With r²SCAN, we obtain for the (310) Al$_{12}$Ca surface in I4/mmm, No. 139 a surface energy per unit area of 0.93 J/m^2.
Calculations on Sn$_{2}$Be$_{2}$As$_{3}$P in C2, No. 5 with r²SCAN yield a formation energy per atom of -0.26 eV atom⁻¹.
Calculations on spinel Sc$_{2}$ZnO$_{4}$ with r²SCAN yield a formation energy per atom of -3.19 eV atom⁻¹.
Calculations on Co$_{i}$ in Fe$_{2}$GeSi in P4/mmm, No. 123 with r²SCAN (remark: for that concentration alone) yield a binding energy for single-Co insertion of -4.25 eV.
With PBEsol, we obtain for ScMoB4 in Immm a cell volume per atom of 8.9 A^3/atom.
With r²SCAN, we obtain for the (0001) SnRh$_{3}$Sr$_{2}$ surface in R$\bar{3}$m, No. 166 a work function of 2.46 eV.
With r²SCAN, we obtain for antiperovskite Nd3SnN in Pm-3m a cell volume per atom of 25.0 A^3/atom.
Calculations on X2-yttrium orthosilicate in C2/c, No. 15 with HSE06 yield a computed electronic band gap of 6.51 eV. Experiment gives it an optical gap of 6.69 eV (8 K).
With r²SCAN, we obtain for the (10$\bar{1}$2) Ti$_{5}$Sb$_{3}$ surface in P6$_{3}$/mcm, No. 193 a work function of 4.08 eV.
With r²SCAN, we obtain for NiThBN in P4/nmm, No. 129 a formation energy per atom of -1.10 eV atom⁻¹.
With r²SCAN, we obtain for SnNiAc in P2$_{1}$/c, No. 14 a bulk modulus B$_{0}$ of 62 GPa.
With RPBE, we obtain for the (10$\bar{1}$4) ZrHfN$_{2}$ surface in R$\bar{3}$m, No. 166 a RPBE-calculated hydrogen adsorption energy ΔE_H* of -0.247 eV.
With r²SCAN, we obtain for the (111) Zn$_{2}$RhCe surface in Cmcm, No. 63 a work function of 3.17 eV.
Calculations on neutral Vac$_{Mo}$ in MoV$_{3}$O$_{6}$ in R32, No. 155 with r²SCAN yield a M$_{tot}$(with vacancy) − M$_{tot}$(pristine) of 0.00 Bohr magnetons.
Calculations on Tl$_{3}$SiTe$_{3}$ in P$\bar{1}$, No. 2 with r²SCAN+rVV10 yield a formation energy per atom of -0.31 eV atom⁻¹.
With r²SCAN, we obtain for the (001) Zr$_{5}$N$_{4}$ surface in I4/m, No. 87 a surface energy per unit area of 1.55 J/m^2.